Simulation summary

Calculations on monoclinic Ti2NbMoS8 in C2/m, monoclinic with GFN1-xTB (tight binding) yield a frequency of the lowest Γ-point optical mode (negative values denote imaginary frequencies) of -85.75 cm-1.
Calculations on rhombohedral CaZnTe2 in R-3m, rhombohedral with GGA-PBEsol yield a volume per atom of 26.9 Å^3/atom.
Calculations on monoclinic PdPt3Ni4Si8 in Pm, monoclinic (at 5 GPa) with GGA-PBEsol yield an a of 7.812 Å, a lattice constant b of 3.430 Å, a c of 7.815 Å, a ρ of 9.159 g cm⁻³, a mean nearest-neighbour distance of 2.315 Å and a shortest Si nearest-neighbour distance of 2.244 Å.
With MACE-MPA-0 (machine-learned potential), we obtain for tetragonal In3Te2S in I4/mmm, tetragonal a frequency of the lowest Γ-point optical mode (negative values denote imaginary frequencies) of -67.45 cm-1.
With r²SCAN+rVV10, we obtain for AlBN2 in Pmm2 (at 6 GPa) a maximum first-shell N–neighbour separation r_max of 1.550 Å and a relative change in volume ΔV/V_0 of -10.69 %.
With r²SCAN, we obtain for β-magnesium dihydride in Pa-3, cubic a volume per atom of 9.1 Å^3/atom. As measured, MgH2 (P42/mnm) has a volume of 10.27 Å³/atom (diffraction).
With PET-MAD-S 1.6 (machine-learned potential), we obtain for Y4Ga3AlN8 in P-4 a formation energy from the elements of -1.21 eV/atom.
Calculations on tetragonal La2AlRuO6 in P4/mmm, tetragonal with LDA yield a formation energy from the elements of -3.08 eV/atom.
With rev-vdW-DF2, we obtain for HfW3Mo2N6 in C2/m (-3.6% biaxial strain in the (001) plane) an electronic DOS in a window of about ±0.4 eV centered on the Fermi energy of 0.381 states/eV per atom.
Calculations on orthorhombic SnSi2Ge3 in Imm2, orthorhombic (-2% uniaxial strain along [010]) with HSE yield a calculated lowest direct bandgap of 1.127 eV.
Calculations on anatase titanium(IV) oxide in I41/amd, tetragonal (+3% biaxial strain in the (001) plane, other dimensions held) with PET-MAD-S 1.6 (machine-learned potential) (remark: without LO-TO splitting) yield a highest optical phonon frequency at Γ of 533 cm-1. In experiments on unstrained TiO2 (anatase, I41/amd), the highest zone-centre phonon is 639 cm⁻¹ (powder, Raman).
With GGA-PBEsol, we obtain for trigonal Mg4GeSiO8 in P3m1, trigonal a formation energy from the elements of -2.63 eV/atom.